[DFT-r2SCAN] MoTaS₄ (Pbcm): heat of formation = -1.08 eV atom⁻¹
[DFT-HSE06] K₂ZrO₄ (Cmcm): calculated band gap = 4.66 eV
[r2SCAN+rVV10] SnHg₂Ag₂Zr₁₅ (P4₂/m), (001)-oriented surface: surface energy γ = 2.02 J m⁻²
[DFT-r2SCAN] ordered ZrSe₁.₅S₁.₅ (Pm): heat of formation = -1.31 eV atom⁻¹
[r2SCAN+rVV10] LuSbBr3 (P-3): magnetization M = 0.00 Bohr magnetons per atom
[r2SCAN+rVV10] Al₂SrTe₄ (I422): bulk elastic modulus = 29 GPa
[r2SCAN+rVV10] CuInSi2As4 (I-4), neutral Cu vacancy, Cu-rich: formation enthalpy = 0.66 eV
[DFT-r2SCAN] wurtzite LiF (P63mc): V/N = 9.8 A^3/atom; vs experiment: LiF (Fm-3m): volume 8.17 Å³/atom (diffraction)